{"compound": "Na2CuSb", "space_group": "Cmcm", "method": "hybrid DFT (HSE06)", "formation energy [eV atom⁻¹]": -0.39}
{"compound": "LiSi2B", "space_group": "C2221", "method": "DFT (PBE)", "net magnetic moment μ [μB per atom]": 0.00}
{"compound": "Ba3Os2O9", "space_group": "R-3m", "method": "DFT (PBE)", "formation energy [eV atom⁻¹]": -1.93}
{"compound": "brownmillerite Sr2Co2O5", "space_group": "Pnma", "method": "r2SCAN+U", "net magnetic moment μ [μB per atom]": 0.00}
{"compound": "V3NiB3", "space_group": "Cmcm", "method": "DFT (r2SCAN)", "net magnetic moment μ [μB per atom]": 0.00}
{"compound": "Bi3SbTe3", "space_group": "R3m", "method": "r2SCAN+D3", "net magnetic moment μ [μB per atom]": 0.00}
{"compound": "Cs2NaBiBr6", "space_group": "Fm-3m", "method": "G0W0 with spin-orbit coupling", "calculated band gap [eV]": 4.37}
{"compound": "RbMn2F6", "space_group": "Imma", "method": "r2SCAN+U", "calculated band gap [eV]": 0.34}
{"compound": "KCrSn2O6", "space_group": "P2/m", "method": "PET-OMat, harmonic (on a structure that the potential relaxed and DFT didn't)", "frequency of the softest zone-centre optic mode with a machine-learning interatomic potential (negative when imaginary) [1/cm]": 78, "ω_max(Γ) (MLIP, no LO-TO splitting) [1/cm]": 664, "lowest vibrational wavenumber among modes that double the unit cell (machine-learned force field, negative when imaginary) [1/cm]": 22, "most negative phonon frequency (MLIP, 0 if no imaginary modes) [1/cm]": 0, "highest phonon wavenumber calculated with a machine-learning force field [1/cm]": 666, "average vibrational frequency calculated with a machine-learned force field [1/cm]": 341}
{"compound": "Y4P3", "space_group": "Cmmm", "method": "r2SCAN+rVV10", "atomic volume [Å³/atom]": 25.1}
{"compound": "Li3AlSiO5", "space_group": "Pna21", "method": "DFT (r2SCAN)", "calculated band gap [eV]": 5.33}
{"compound": "LaRh2As2", "space_group": "I4/mmm", "method": "DFT (r2SCAN)", "incompressibility [GPa]": 104}
{"compound": "Ca2ThBr6", "space_group": "P3m1", "method": "r2SCAN+rVV10", "formation energy [eV atom⁻¹]": -2.05}
{"compound": "CaLu2Ag2S5", "space_group": "C2/m", "method": "DFT (r2SCAN)", "formation energy [eV atom⁻¹]": -1.67}
{"compound": "AcTeBr", "space_group": "Pnma", "method": "r2SCAN+D4", "energy change ΔE on giving off solid Br [eV atom⁻¹]": 2.94, "weight loss as bromine in the first decomposition step [%]": 18.4}
{"compound": "ferrous oxide (FeO)", "space_group": "C2/m", "experimental value": "FeO (Fm-3m): ordered moment 4.03 μB (for Fe, for the composition Fe₀.₉₉O, at 8 K, by neutron diffraction, on a powder)", "method": "r2SCAN+U", "largest local moment [μ_B]": 3.34, "μ_0M_s [T]": 0.00, "ferromagnetic stabilization energy relative to the lowest competing magnetic order [meV per magnetic atom]": -56}